Simulation summary

GFN1-xTB (tight binding) gives Bi substituting for Ge (next to 1 Ge and 3 Si) in GeSi2 [P-1] (1 in 8) a computed E<sub>LUMO</sub> − E<sub>HOMO</sub> of 0.000 eV.
DFT (PBEsol) predicts that HfTiO4 [I41/amd] (remark: doubtful: it includes the strain energy of another functional's geometry) has a ΔH<sub>f</sub> of -3.22 eV/atom. In experiments on HfTiO4 (orthorhombic alpha-PbO2 type, disordered, Pbcn), the formation enthalpy is -2034 kJ/mol (powder, 298 K, oxide-melt solution calorimetry with tabulated oxide enthalpies).
DFT (PBE) predicts that a substitutional vanadium impurity at the Ta site in TaGeSi [No. 153] (1 in every 9 substituted) has a ΔE<sub>sub</sub> of 0.23 eV.
DFT (PBE) gives VCoSi [No. 216] (remark: doubtful) a low-frequency dielectric constant of 43.4.
DFT (PBEsol) gives a neutral N vacancy (next to 1 Al and 5 Sc) in Sc3GaAlN5 [Cm] (30-atom cell) a computed largest energy gap near the Fermi level of 0.395 eV and a computed E<sub>LUMO</sub> − E<sub>HOMO</sub> of 0.000 eV.
DFT-LDA predicts that a neutral Ta interstitial in TaSTe [I-4m2] (24-atom cell, from the pure elements) (remark: doubtful: it includes the strain energy of another functional's geometry) has a formation energy E<sub>f</sub> of -0.76 eV.
r2SCAN meta-GGA gives In substituting for Mg (8-fold site) in Li4Mg3Cd [R-3m] (1 in 12) a ΔE<sub>sub</sub> of -0.95 eV.
DFT (PBEsol) predicts that a (10-10) surface slab of Sr<sub>2</sub>MgH<sub>6</sub> (~9 Å thick, indexed on the ordered crystal's axes, outermost H replaced by Br) has an out-of-plane distance between the outermost atoms of 9.898 angstrom and a distance from a substituted site to the nearest host atom in the film of 2.810 angstrom.
DFT (PBEsol) gives neutral As on the Si site (AsSi) in TaSiAs [No. 129] (24-atom host supercell) a mean outward NN displacement Δr around the defect of 0.030 angstrom and a maximum atomic displacement in the host lattice of 0.054 angstrom.
DFT (PBE) gives Au substituting for Pd in PtPdSi2 [Pmn21] (1 in 8) a density of states within about 0.4 eV of the Fermi energy of 0.295 states/eV per atom.
r2SCAN meta-GGA predicts that Pt<sub>2</sub>GeSi [No. 31] has a lattice constant a of 3.634 angstrom, a b lattice parameter of 5.741 angstrom, a lattice parameter c of 6.040 angstrom, a calculated density of 12.94 g/cm3, a mean nearest-neighbor separation of 2.456 angstrom and a smallest interatomic separation of 2.418 angstrom.
PET-MAD-S 1.6 (machine-learned potential) gives neutral Ru on the Pt site (RuPt) (next to 7 Pt and 5 Ru) in Ru<sub>3</sub>Pt<sub>5</sub> [No. 12] (24-atom host supercell, Ru-rich regime) a formation energy E<sub>f</sub> of -0.04 eV.
DFT (PBE) predicts that PtAu [No. 166] has a ΔH<sub>f</sub> of 0.03 eV/atom.
HSE06 hybrid DFT gives TiS<sub>2</sub> (110) [No. 122] (t<sub>film</sub> = 9.6 Å) (remark: doubtful: the cells may differ in a second way, such as a distortion that only some of them made, so their differences needn't come from the stated change) a computed bandgap of 2.10 eV. Experiment gives bulk TiS2 (C6 (CdI2 type), P-3m1) an optical gap of 0.7 eV (298 K, near-stoichiometric, slightly Ti-rich).
DFT (PBEsol) predicts that Al2CS [P3m1] has a lattice constant a of 3.435 angstrom, a lattice parameter c of 6.026 angstrom, a calculated density of 2.644 g/cm3, a mean nearest-neighbor separation of 2.036 angstrom and a smallest interatomic separation of 1.909 angstrom.
HSEsol gives a two-dimensional crystal of C (remark: doubtful) a WF of 4.36 eV.
DFT-LDA gives InAlAsSb (110) [No. 17] (t<sub>film</sub> = 13.1 Å) a computed min. direct gap of 0.792 eV.
DFT (PBEsol) gives ZrTiN<sub>2</sub> [No. 187] a lattice constant a of 3.046 angstrom, a lattice parameter c of 5.252 angstrom, a calculated density of 6.574 g/cm3, a mean nearest-neighbor separation of 2.175 angstrom and a smallest interatomic separation of 2.154 angstrom.
LAK predicts that the (100) surface of MgCd4S4Te [I-4m2] (8.6 Å film) has an E<sub>vac</sub> − E<sub>CBM</sub> of 3.92 eV.
DFT (PBEsol) predicts that monoclinic ZrO<sub>2</sub> has a computed bandgap of 3.57 eV. When it is measured, the band gap is 5.5 eV.
HSE06 hybrid DFT predicts that Ge<sub>2</sub>ScBiSb<sub>2</sub>Te<sub>8</sub> [No. 160] has a computed bandgap of 0.37 eV.
r²SCAN+D3(BJ) predicts that the (11-20) surface of Cd2Hg2SeTe3 [R3m] (11.6 Å film) (remark: doubtful: it includes the strain energy of another functional's geometry) has a surface energy σ of 0.31 J/m².
DFT-LDA predicts that the (11-20) surface of Cd2SeTe [P3m1] (6.6 Å film) has an ionisation energy of 5.78 eV.
DFT (PBEsol) predicts that CaBe2Ge2-type ThNi<sub>2</sub>P<sub>2</sub> (100) (t<sub>film</sub> = 8.1 Å) has a density of states within about 0.2 eV of the Fermi energy of 0.485 states/eV per atom.